Simulation summary

DFT-r2SCAN gives GeNb2O5 (P-1) a cell volume per atom of 15.1 Å³/atom.
DFT-r2SCAN predicts that Sr2YBiSe5 (P-1) has a cell volume per atom of 31.6 Å³/atom.
r2SCAN+U predicts that Ti2Nb6O11 (C2/m) has a cell volume per atom of 12.4 Å³/atom.
DFT-r2SCAN gives Mo4CrMnFe2Pt8 (P4/mmm) a cell volume per atom of 14.7 Å³/atom.
DFT-r2SCAN gives Y2Fe3CoSi4 (P-4m2) a cell volume per atom of 15.1 Å³/atom.
r2SCAN+rVV10 predicts that GeIr2O7 (C2221) has a cell volume per atom of 10.5 Å³/atom.
r2SCAN+U gives Au2ZrTiO5 (Cm) a cell volume per atom of 14.1 Å³/atom.
DFT-r2SCAN gives Fe2Ni2Ir (I4/mmm) a cell volume per atom of 12.0 Å³/atom.
DFT-r2SCAN gives CuSi2N3 (Cmc21) a cell volume per atom of 10.5 Å³/atom.
DFT-r2SCAN gives La2Co3Ni7 (P6/mmm) a cell volume per atom of 14.2 Å³/atom.
DFT-r2SCAN gives Ca3LaMnBi5 (P4mm) a cell volume per atom of 31.0 Å³/atom.
DFT-r2SCAN predicts that Zn3InAlN4 (Pc) has a cell volume per atom of 12.2 Å³/atom.
DFT-r2SCAN gives Fe2ZrO4 (I-4) a cell volume per atom of 10.6 Å³/atom.
DFT-r2SCAN gives Mn3Co2Ge5 (P-3m1) a cell volume per atom of 14.9 Å³/atom.
r2SCAN+rVV10 predicts that ZrSn2O4 (I4/mmm) has a cell volume per atom of 14.3 Å³/atom.
r2SCAN+rVV10 gives Gd2SnO5 (Cm) a cell volume per atom of 13.9 Å³/atom.
r2SCAN+rVV10 gives AgCd2InS4 (Pmn21) a cell volume per atom of 24.7 Å³/atom.
DFT-r2SCAN predicts that BaMnSb2 (I4/mmm) has a cell volume per atom of 31.0 Å³/atom. As measured, it has a volume of 31.22 Å³/atom (diffraction).
r2SCAN+U gives Lu4Cu4Mn3FeSc4O20 (Cm) a cell volume per atom of 12.5 Å³/atom.
r2SCAN+U gives tetragonal spinel copper ferrite a cell volume per atom of 10.6 Å³/atom.
DFT-r2SCAN predicts that InTi3N3 (P63/mmc) has a cell volume per atom of 11.3 Å³/atom.
DFT-r2SCAN predicts that phosphorus pentabromide (F-43m) has a cell volume per atom of 75.4 Å³/atom. In experiments on PBr5 (Pbcm), the volume is 32.83 Å³/atom (diffraction).
DFT-r2SCAN predicts that SrCu4O3 (Cm) has a cell volume per atom of 13.8 Å³/atom.
DFT-r2SCAN gives Cu5NiAl6Se10S2 (Pmm2) a cell volume per atom of 20.9 Å³/atom.
r2SCAN+U gives Sr3MnO5 (I4/mmm) a cell volume per atom of 17.2 Å³/atom.
DFT-r2SCAN gives Fe2CoSb3 (P63/mmc) a cell volume per atom of 18.0 Å³/atom.
r2SCANh predicts that Cu6B12O25 (C2) has a cell volume per atom of 8.6 Å³/atom.
DFT-HSE06 gives NaBa3Ge5 (Fdd2) a cell volume per atom of 28.8 Å³/atom.
DFT-r2SCAN gives ZrO2 (P-62m) a cell volume per atom of 10.0 Å³/atom. Measurements on ZrO2 (P21/c) find a volume of 11.70 Å³/atom (diffraction).
DFT-r2SCAN gives Ta51Ge14 (P2) (treated as non-magnetic) a cell volume per atom of 17.5 Å³/atom.
r2SCAN+rVV10 gives V2MoS6 (C2/m) a cell volume per atom of 17.3 Å³/atom.
r2SCAN+rVV10 gives Bi3GaTe6 (C2/m) a cell volume per atom of 35.0 Å³/atom.